Calculated properties

1. Ca2OS [R-3m]: HSEsol computed smallest direct gap 4.032 eV, harmonic mean of the directional hole effective masses 0.584 m₀
2. CsILi₂Te [#107]: r²SCAN-L (remark: doubtful) harmonic mean of the directional hole effective masses 1.309 m₀
3. HgTe [F-43m], -4.5% biaxial strain in the (001) plane: LDA lowest zone-center optical phonon frequency (negative if imaginary) 118.6 cm-1
4. NiO₆SrTe [#149], biaxially strained by +1.2% in the (0001) plane: r2SCAN lowest zone-center optical phonon frequency (negative if imaginary) 125.1 cm-1, average electronic part of the relative permittivity 4.825, direction-averaged n(0) 2.196
5. Cd₂HgS₂Te [#156]: PET-OMAD-S (machine-learned potential) formation energy -0.38 eV per atom
6. zinc-blende InSb [F-43m], +1.2% uniaxial strain along [001]: PBEsol volume per atom 34.8 A^3/atom; vs observed: unstrained InSb (F-43m): volume 33.98 Å³/atom (diffraction)
7. TaNbAl4 [F-43m]: SCAN density of states within about 0.2 eV of the Fermi energy 0.635 states/eV per atom
8. BeHg₂MgTe₄ [#115]: HISS CBM effective mass 0.13 m₀
9. rhombohedral graphite (C) [R-3m], +2% uniaxial strain along [11-20], other dimensions held: r²SCAN+rVV10 strain-induced change in total energy 11.63 meV atom⁻¹, uniaxial stress (tension positive) 20.96 GPa
10. SSeTe₂Ti₂ [#156]: rVV10 density of states within about 0.2 eV of the Fermi energy 0.488 states/eV per atom, Voigt–Reuss–Hill shear modulus 18.05 GPa, Hill-averaged Young's modulus 45.98 GPa, elastic stiffness coefficient c11 87.52 GPa, elastic stiffness coefficient c12 25.40 GPa, elastic stiffness coefficient c13 13.66 GPa
11. CaCdK₂Sb₂ [#115], uniaxial strain ∥ [100]: +2.4%, transverse dimensions constant: r2SCAN lowest zone-center optical phonon frequency (negative if imaginary) 70.09 cm-1
12. Hf₂Se₃TaTe₃ [#156], under biaxial strain of -4.5% in the (0001) plane, other dimensions fixed: r²SCAN+D3(BJ) strain-induced change in total energy 46.83 meV atom⁻¹, average in-plane stress (tensile positive) -6.728 GPa
13. Br₅ClGaLuRb₂ [#1]: PET-OMAD-S (machine-learned potential) formation energy -1.62 eV per atom
14. In₃S₂Se₂ [#12], under biaxial strain of -4.5% in the (001) plane, other dimensions fixed: r²SCAN+D3(BJ) computed VBM–CBM gap 0.00 eV
15. Mg2RuCd [Imm2]: HSE06 density of states within about 0.2 eV of the Fermi energy 0.421 states/eV per atom, mean magnitude of the group velocity on the Fermi surface 5.375 10⁵ m/s
16. HfMoN₆Ti₄ [#123]: mBEEF density of states within about 0.4 eV of the Fermi energy 0.473 states/eV per atom